Computed values

GW (G0W0@PBE) run on TiSiC2 (space group P63mc, No. 186), uniaxial [0001] strain of -3% finished: theoretical E_g (direct) = 1.772 eV
r2SCAN run on CsFe2SiAs (space group I4mm, No. 107), (001) plane strained biaxially by +1.5% finished: theoretical electronic band gap = 0.00 eV
r2SCAN run on CsCu4S3 (space group P4/mmm, No. 123) finished: density = 5.320 g cm⁻³, ⟨d_NN⟩ = 2.473 Å, lattice parameter a = 3.942 Å, unit cell dimension c = 9.706 Å, mean Cs-site bond distance (CN = 20) = 3.794 Å; vs experiment: a = 3.975, c = 9.689 Å (X-ray diffraction)
Stillinger-Weber (force field) run on ordered ZnSe0.5S0.5 (space group P3m1, No. 156), 25% unlike-species pairs, P3m1 ordering finished: V/N = 21.3 Å^3/atom
PBEsol run on Ba2PbP2 (space group Cmc21) finished: theoretical electronic band gap = 0.22 eV
r2SCAN+D4 run on cristobalite-type BPO4, uniaxial [100] strain of +1% finished: electron effective mass = 0.56 m_e
PBE run on Cu3Ni3P4Cl4 (space group Imm2, No. 44) finished: density of states within about 0.4 eV of the Fermi energy = 0.595 states/eV per atom
rVV10 run on Bi5SbSe3Te3 (space group P3m1, No. 156) finished: C44 = 25.82 GPa, Voigt-Reuss-Hill Poisson ratio ν_VRH = 0.265
PET-OMAD-S (machine-learned potential) run on HgZnSSe (space group R3m, No. 160), uniaxial [0001] strain of -1.2% (remark: without LO-TO splitting) finished: ω_max(Γ) = 273 cm⁻¹
r2SCAN run on MoReSe4, isolated sheet, +1.5% equibiaxial in-plane strain finished: electron work function = 4.47 eV
PBEsol run on zinc-blende InP (space group F-43m), +3% biaxial strain in the (001) plane finished: lowest q = 0 optical phonon frequency ν_opt (minus sign if imaginary) = 283.4 cm⁻¹
PBEsol run on BaSrZr2O6 (space group P4/mmm, No. 123), (001) plane strained biaxially by +2% (remark: doubtful) finished: direction-averaged hole mass m_h (harmonic mean) = 1.274 m_e
r2SCAN run on hcp Cu (space group P63/mmc), +2% biaxial strain in the (0001) plane (remark: doubtful) finished: energy relative to the unstrained structure = 8.359 meV atom⁻¹
PBEsol+D3(BJ) run on Zn2AsBr (space group R3m, No. 160) (remark: doubtful: it includes the strain energy of another functional's geometry) finished: formation energy from the elements = -0.30 eV atom⁻¹
HSE06@PBE run on BiSbSe3 (space group Cc, No. 9) finished: theoretical electronic band gap = 1.18 eV
PET-MAD-S 1.6 (machine-learned potential) run on Li6MgF8 (space group Fm-3m), +2% biaxial strain in the (110) plane, other dimensions held finished: energy relative to the unstrained structure = 3.232 meV atom⁻¹, mean in-plane stress (negative in compression) = 2.763 GPa
r2SCAN run on Zr2CN (space group C2/m, No. 12) finished: mean Zr-site bond distance (CN = 6) = 2.326 Å
PBEsol run on Cu2NiSe3 (space group P-6m2, No. 187), P = 3 GPa finished: density of states within about 0.4 eV of the Fermi energy = 0.665 states/eV per atom
PET-MAD-S 1.6+D3(BJ) (machine-learned potential) run on Ba3Cd2As4 (space group C2/m), -3.6% uniaxial strain along [010] finished: energy relative to the unstrained structure = 7.542 meV atom⁻¹, tension-positive uniaxial stress = -2.238 GPa
MACE-MPA-0 (machine-learned potential) run on Co6RuPtC2 (space group P4/mmm, No. 123) finished: K_0 = 236 GPa
HSE06@PBE run on Ga5AlN2P4 (space group Cm, No. 8), uniaxial [010] strain of -3% finished: theoretical electronic band gap = 0.89 eV
PBE run on MoMn3O8 (space group P2/m, No. 10), (001) plane strained biaxially by +2% finished: theoretical electronic band gap = 0.00 eV
rev-vdW-DF2 run on PbGeO2 (space group Cm) finished: theoretical E_g (direct) = 1.484 eV
PET-OMat-S (machine-learned potential) run on yavapaiite-type BaMoP2O8, (001) plane strained biaxially by +0.8% finished: energy relative to the unstrained structure = 0.762 meV atom⁻¹, mean in-plane stress (negative in compression) = 1.005 GPa
r2SCAN run on CoNi2B3 (space group C2/m, No. 12) finished: density of states within about 0.4 eV of the Fermi energy = 0.340 states/eV per atom, ΔE vs. Amm2 order = -2.251 meV atom⁻¹
MACE-MPA-0 (machine-learned potential) run on β-Fe2PO5, uniaxial [001] strain of +0.8% finished: V/N = 11.7 Å^3/atom; vs experiment: unstrained Fe2PO5 (I41/amd): volume = 11.08 Å³/atom (293 K, diffraction)
HSE06 run on Rb2ZnCoCl6 (space group P-3m1, No. 164) finished: maximum spin magnetic moment on a single atom = 2.658 μ_B
PBE+D3(BJ) run on Pt5SSe5Te4 (space group P3m1, No. 156), (0001) plane strained biaxially by -1% finished: density of states within about 0.4 eV of the Fermi energy = 0.329 states/eV per atom, energy relative to the unstrained structure = 2.225 meV atom⁻¹, mean in-plane stress (negative in compression) = -1.687 GPa
GLLB-SC run on ordered Ga0.5Al0.5N (space group Pmn21, No. 31), (100) plane strained biaxially by +1.5% finished: electron effective mass = 0.26 m_e
r2SCAN run on Li3Fe3PtO8 (space group R-3m) (remark: not the ground state) finished: V/N = 9.9 Å^3/atom
LDA run on InAl4As4Sb (space group Imm2, No. 44), uniaxial [100] strain of -1.2% finished: maximum distance from Al to its first-shell neighbors = 2.608 Å, strain averaged over the two transverse directions = 0.321 %
PBEsol run on AgP2 (space group P21/c), -2% biaxial strain in the (001) plane finished: theoretical electronic band gap = 0.75 eV